Simulation summary

Crystal; Symmetry; System; observed; Method; Theoretical minimum direct band gap [eV]
LiBiWO6; #74; on the lattice of LiSbWO6; -; HSE06@PBE; 3.296
WMoS2Se2; #187; -; WMoS2Se2 (alloy, P63/mmc): optical gap 1.74 eV (nanostructure, UV-Vis absorbance); HSE06@PBE; 1.098
Zn2AsBr; #3; +1.6% biaxial strain in the (001) plane, other dimensions held; -; HSE06@PBE; 1.175
AlB2P3; #63; at 2 GPa; -; HSE06@PBE; 0.970
HfTiZr2O8; P-42m; -; -; PBEsol; 3.408
Zn2PBr; -; two-dimensional structure, +1.5% uniaxial strain along a shortest lattice vector, other dimensions held; -; PBEsol; 0.214
BST50 (BaSrTi2O6); #123; +2.4% biaxial strain in the (100) plane; BaSrTi2O6 (alloy, Pm-3m): smallest direct gap 3.96 eV (film, optical transmittance); GLLB-SC; 3.894
monoclinic InGaO3; C2/m; -0.8% biaxial strain in the (001) plane; unstrained InGaO3 (β-Ga2O3 type, C2/m): band gap 3.3 eV (approximate); PBEsol; 1.748